Crystal	Symmetry	System	Functional	Remark	Result	expt.
HfGa	P-6m2	-	PBE	-	density of states within about 0.2 eV of the Fermi energy 1.054 states/eV per atom; mean magnitude of the group velocity on the Fermi surface 3.931 10⁵ m/s	-
In3GaSe3S	Cm	2D slab, 2-layer-thick film	HSEsol	doubtful	EA 4.16 eV	-
hcp nickel	P63/mmc	(0001) surface plane, 4.0 Å slab	LDA	-	E_surf 2.39 J m-2	Ni (Fm-3m): mean surface energy 2.28 J/m² (crystal-vapor)
GeFe2O4	Fd-3m	-	WC	-	density of states within about 0.4 eV of the Fermi energy 0.459 states/eV per atom; spin polarization around the Fermi energy -98.27 %; maximum local spin moment 3.477 Bohr magnetons	ordered moment 3 μB (for Fe, give or take 0.1, in a non-coplanar order with six propagation vectors, by neutron diffraction, on a single crystal)
WMoTe4	Cm	2D slab, 1 layer thick	PBE+D3(BJ)	-	valence band maximum below the vacuum level 4.75 eV	-
niobium digermanide	P3212	neutral germanium-on-niobium antisite, supercell size: 27 atoms, chemical potential limit: Ge-rich	PBEsol	-	formation enthalpy 2.15 eV	-
Cu6GaSn	P-6m2	neutral gallium-on-copper antisite (site 1 of 2), supercell size: 24 atoms	vdW-DF-cx	-	density of states within about 0.4 eV of the Fermi energy 0.263 states/eV per atom	-
Ru3Ga	I4/mmm	(100) surface plane, 3.7 Å slab	r2SCAN	-	work function 4.75 eV	-